1. SbBr5 [P63/mmc]: optB86b-vdW net moment 0.00 μB/atom
2. sodium iron oxide Na3FeO4 [P21]: DFT-PBE largest atomic moment 1.95 μB, magnetisation 0.29 T, lead of parallel spins over the best other order 1 meV per magnetic atom
3. Rh-Pd-Zn compound RhPd4Zn5 [P4/m], non-spin-polarized: DFT-r2SCAN volume 13.8 Å³/atom
4. ZnCo2O4 [Fd-3m]: DFT-r2SCAN computed least direct gap 1.66 eV; vs experiment: ZnCo2O4 (Fd-3m): band gap 1.3 eV (film, x-ray photoemission and absorption with optical spectroscopy)
5. lutetium bismuth indium oxide Lu2BiInO6 [R3]: r²SCAN+U density 9.13 g/cm³, energy above competing phases 63 meV/atom
6. strontium cobalt iron oxide SrCoFeO4 [Cc]: r²SCAN+U net moment 0.14 μB/atom
7. La2CuRhO6 [R-3], element: Cu: PBEsol+U+V mean U by linear response 9.56 eV, mean V to the ligands by linear response 1.07 eV, d share of the valence-band top by PBEsol+U+V 18 %
8. lanthanum cadmium platinum oxide La2CdPtO6 [P21/c]: DFT-HSE06 computed band gap 3.31 eV
9. scandium magnesium hydride ScMgH5 [P4/mmm]: DFT-r2SCAN volume 7.5 Å³/atom
10. K3FeO4 [I-42m]: DFT-r2SCAN volume 18.6 Å³/atom; vs experiment: K3FeO4 (Pnma): volume 17.15 Å³/atom (diffraction)
11. Ca2TiTaO6 [P21/c]: DFT-r2SCAN density 5.71 g/cm³, energy above competing phases -3 meV/atom, cohesive energy 6.71 eV/atom, states at Fermi level 0.10 per eV per atom
12. CrVO4-type TiPO4 [Cmcm]: DFT-r2SCAN net moment 0.00 μB/atom
13. beryllium hafnium sulfide Be2HfS4 [P-3m1]: r²SCAN+rVV10 density 4.13 g/cm³, energy above competing phases 91 meV/atom, cohesive energy 5.21 eV/atom
14. Be3HCl5 [C2/m]: r²SCAN+rVV10 density 1.83 g/cm³, energy above competing phases 32 meV/atom, cohesive energy 3.69 eV/atom
15. Pd3BrCl5 [P-1]: r²SCAN+rVV10 volume 23.4 Å³/atom
16. Gd-Pt-Sn compound GdPtSn [P-62m]: DFT-r2SCAN largest atomic moment 7.07 μB, magnetisation 1.27 T, size of the spin polarisation at Fermi level 6 %, lead of parallel spins over the best other order 1 meV per magnetic atom
17. potassium copper manganese fluoride K3Cu3MnF12 [C2/c]: DFT-r2SCAN largest atomic moment 3.24 μB, magnetisation 0.00 T, lead of parallel spins over the best other order -33 meV per magnetic atom
18. Fe-Rh compound FeRh3 [P63/mmc]: DFT-r2SCAN largest atomic moment 3.36 μB, magnetisation 0.00 T, size of the spin polarisation at Fermi level 0.0 %, lead of parallel spins over the best other order -73.5 meV per magnetic atom
19. manganese oxide Mn2O3 [C2/c]: r²SCAN+U computed band gap 0.94 eV; vs experiment: Mn2O3 (ζ, perovskite, P-1): band gap 0.45 eV (direct)
20. orthorhombic NaMnO2: r²SCAN+U net moment 0.00 μB/atom
21. scandium iridium silicide Sc2Ir3Si5 [C2/c]: DFT-r2SCAN energy of formation -0.93 eV/atom
22. NiSiO3 [R-3]: r²SCAN+U energy of formation -2.28 eV/atom
23. La3In [I4/mmm]: DFT-r2SCAN density 6.78 g/cm³, cohesive energy 3.91 eV/atom, states at Fermi level 1.289 per eV per atom
24. rubidium sodium indium telluride RbNaIn2Te4 [P4/mcc]: DFT-HSE06 computed least direct gap 1.67 eV